DFT results

1. Cd$_{3}$MgSb$_{8}$Si$_{2}$Br$_{16}$ [P$\bar{3}$m1]: DFT-HSE06 theoretical minimum direct band gap 0.87 eV
2. Pt-Ga compound Pt$_{5}$Ga$_{3}$ [Cmmm], pH: 7: a Pourbaix diagram (r²SCAN, with tabulated energies of ions and oxides) Pourbaix decomposition energy at pH 7 and 1.23 V 1.93 eV atom⁻¹, fraction of atoms, not counting oxygen and hydrogen, that pass into solution or the gas phase at pH 7 and a potential of 1.23 V 0.00 %, volume of oxygen-bearing solid decomposition products relative to the original volume at 1.23 V and pH 7 2.0
3. Pt-Cu compound PtCu$_{3}$ [Pm$\bar{3}$m], (221) slab: DFT-r2SCAN WF 4.82 eV
4. Ag4Nb5MoO15F5 [P1]: r²SCAN+rVV10 bulk modulus B 78 GPa
5. La-Co-Ga compound La$_{5}$CoGa$_{2}$ [Pbam]: DFT-r2SCAN formation energy from the elements -0.37 eV atom⁻¹
6. Co4NbNTe4 [I4/m]: DFT-r2SCAN modulus of rigidity (G) 30 GPa, E 78 GPa
7. bismuth cadmium sulfide Bi$_{2}$CdS$_{4}$ [Fd$\bar{3}$m]: a fit to the RPA's screening (on r²SCAN's bands) range-separation parameter of the model dielectric function 1.20 Å⁻¹
8. cadmium hafnium oxide Cd$_{2}$HfO$_{4}$ [Pbam]: DFT-HSE06 net magnetization 0.00 μB/atom
9. Ca-Pt compound Ca$_{3}$Pt$_{2}$ [P4/mbm]: DFT-PBEsol bulk modulus B 60 GPa
10. LiBiO$_{4}$H$_{2}$ [P2$_{1}$/c], (10$\bar{2}$) slab: r²SCAN+D4 γ$_{surf}$ 0.89 J/m²
11. AuSb$_{3}$I$_{12}$Br$_{8}$Cl$_{24}$ [P$\bar{1}$]: DFT-r2SCAN r2SCAN electronic dielectric constant 7.34
12. actinium copper arsenide AcCuAs$_{2}$ [Imm2], (011) slab: r²SCAN+rVV10 γ$_{surf}$ 1.12 J/m²
13. Sn$_{10}$In$_{12}$Mg$_{2}$PTe$_{23}$ [Imm2], (103) slab: RPBE (remark: relaxed again to a volume 9% larger than its try's) H adsorption energy (RPBE) -0.19 eV, E$_{ads}$ of OH (RPBE) 0.38 eV, RPBE adsorption energy difference ΔE_H − ΔE_OH -0.57 eV
14. Mn3Ni9Cd8In [Pm]: DFT-r2SCAN formation energy from the elements 0.00 eV atom⁻¹
15. Y$_{2}$CsAsS$_{2}$ [P$\bar{3}$m1]: DFT-r2SCAN formation energy from the elements -2.03 eV atom⁻¹
16. scandium indium titanium oxide ScInTiO$_{5}$ [Pnma]: DFT-HSE06 formation energy from the elements -2.85 eV atom⁻¹
17. Ta$_{4}$HfSc$_{3}$Ba$_{8}$O$_{24}$ [Pm$\bar{3}$m]: DFT-r2SCAN formation energy from the elements -3.47 eV atom⁻¹
18. alpha-tin(II) tungstate: DFT (LDA) mass per unit volume 7.72 g/cm³, E$_{compound}$ − E$_{competing}$ phases -3 meV atom⁻¹
19. Ti$_{10}$Ge$_{5}$N$_{18}$ [Cm]: DFT-r2SCAN modulus of rigidity (G) 85 GPa, E 204 GPa
20. InLi$_{3}$Se$_{2}$Cl$_{2}$ [P$\bar{4}$m2]: r²SCAN+rVV10 net magnetization 0.00 μB/atom
21. manganese iron silicide Mn$_{2}$Fe$_{7}$Si$_{3}$ [Cmcm], (001) slab: DFT-r2SCAN WF 4.68 eV
22. titanium(IV) telluride (TiTe$_{2}$) [P$\bar{3}$1c]: r²SCAN+rVV10 mass per unit volume 5.79 g/cm³, E$_{compound}$ − E$_{competing}$ phases 23 meV atom⁻¹, energy of cohesion 4.12 eV atom⁻¹, N(E$_{F}$) 0.45 per eV per atom [experimental value: TiTe2 (P-3m1): cohesive energy 3.84 eV per atom (heats of formation); TiTe2 (hexagonal, P-3m1): density 6.34 g/cm³]
23. strontium iron gallium oxide Sr$_{3}$FeGaO$_{6}$ [Cmcm]: r²SCAN+U formation energy from the elements -2.64 eV atom⁻¹
24. zirconium zinc gallium arsenide ZrZnGa$_{22}$As$_{24}$ [I$\bar{4}$m2]: DFT-r2SCAN formation energy from the elements -0.44 eV atom⁻¹
25. α-diiron trioxide [R$\bar{3}$c], hydrogen interstitial defect: r²SCAN+U E$_{b}$ of one added H atom -0.34 eV, effective volume of one added hydrogen atom 5.6 Å³, H-induced change in net cell magnetic moment (one atom added) 1 μ_B
26. Al6Mo8ReN18 [Amm2]: DFT-r2SCAN bulk modulus B 287 GPa
27. aluminium antimonide (AlSb) [P6$_{3}$mc], hydrogen interstitial defect: r²SCAN, against HSE06's band edges defect donor level below the conduction band edge 1.13 eV, depth of the deepest CTL from the closest band edge 0.59 eV, acceptor ionisation energy (E$_{A}$ − E$_{V}$) 0.59 eV, formation energy of H_i⁺ at the VBM 1.39 eV
28. Ni-Pd compound Ni$_{7}$Pd [Fm$\bar{3}$m]: DFT-r2SCAN bulk modulus B 194 GPa
29. AlBeZnLiS$_{4}$ [Pc]: r²SCAN, averaged at 300 K, over all directions average hole effective mass 1.53 m_0
30. Ag8HfNb7O24 [R3], neutral O vacancy, O-rich: DFT-r2SCAN defect formation energy 0.48 eV
31. iron aluminum silicide FeAl$_{2}$Si [P6$_{3}$/mmc]: DFT-r2SCAN bulk modulus B 161 GPa
32. scandium molybdenum silicide Sc$_{2}$MoSi$_{2}$ [C2/m]: DFT-r2SCAN mean formation energy of a set of vacancies 2.37 eV